First-principles data

Q: What does LDA give for Cd4SeTeS2 (space group Amm2) (+0.8% biaxial strain in the (100) plane) (remark: doubtful: the gap is so narrow that the bands may be crossed or inverted)?
A: The calculated direct band gap is 0.088 eV.

Q: What does MACE-MPA-0 (machine-learned potential) give for Zn2PtGe (space group P63/mmc)?
A: The Hill-averaged shear modulus G_H is 23.56 GPa, the E_VRH is 66.22 GPa, the second-order elastic constant C11 is 149.4 GPa, the second-order elastic constant C12 is 127.7 GPa, the second-order elastic constant C13 is 71.35 GPa and the second-order elastic constant C33 is 211.5 GPa.

Task: estimate the PBEsol result for AgHg2InSe4 (space group Ama2).
Answer: cell volume per atom 28.1 Å^3/atom

Q: What does HSE06 give for Al3Ga4P6As (space group R3m) ((10-10) in-plane biaxial strain of +1%, no out-of-plane cell relaxation)?
A: The calculated electronic band gap is 2.04 eV.

Task: estimate the r2SCAN result for Hf6NO (space group P3).
Answer: density of states N(E) averaged over approximately E_F ± 0.4 eV 0.477 states/eV per atom and energy relative to the ordered R-3 structure 1.846 meV per atom

Q: What does BEEF-vdW give for RuZrSi (space group Pnma)?
A: The E_form is -0.91 eV per atom.

Q: What does SevenNet-l3i5 (machine-learned potential) give for Cu2Zn3O5 (space group Immm)?
A: The cell volume per atom is 10.3 Å^3/atom.

Task: estimate the r2SCAN+rVV10 result for Zr2PtS6 (space group P-3m1).
Answer: directionally averaged hole effective mass (harmonic mean) 1.062 m0

Task: estimate the r2SCAN result for Ru2CdP (space group Cmcm).
Answer: density of states N(E) averaged over approximately E_F ± 0.2 eV 0.681 states/eV per atom

Q: What does HSE06 give for PbNbTiHf (space group P4mm)?
A: The E_form is -0.12 eV per atom.

Task: estimate the PBEsol result for CdMnS2 (space group R3m) (remark: not the ground state).
Answer: magnetic moment 1.25 μ_B/atom

Q: What does PBEsol give for Co3Mo3Nb (space group P-6m2) (uniaxially strained by -2.25% along [11-20])?
A: The cell volume per atom is 13.1 Å^3/atom.

Q: What does HSE06+D3 give for C5BCl2MnO5 (space group Fdd2) (pressurized to 2 GPa)?
A: The length of lattice vector a is 6.424 Å, the b lattice parameter is 22.88 Å, the lattice parameter c is 11.60 Å, the crystal density is 2.156 g/cm³, the ⟨d_NN⟩ is 1.321 Å and the minimum first-shell coordination distance d_min of O is 1.140 Å.
Experiment gives C5BCl2MnO5 (Fdd2) a = 6.776, b = 23.778, c = 12.024 Å (173 K, diffraction, on the paper's own axes).

Task: estimate the r2SCAN result for PbHgS2 (space group P3m1).
Answer: cell volume per atom 26.9 Å^3/atom

Q: What does r2SCAN+D4 give for C16H4Br4N4 (space group P-1) (+1.2% (100) biaxial strain) (remark: doubtful)?
A: The average electron effective mass is 2.76 m0.

Task: estimate the HSE06+D3 result for chlorogermane (space group Cmc21) (pressurized to 4 GPa).
Answer: calculated electronic band gap 5.90 eV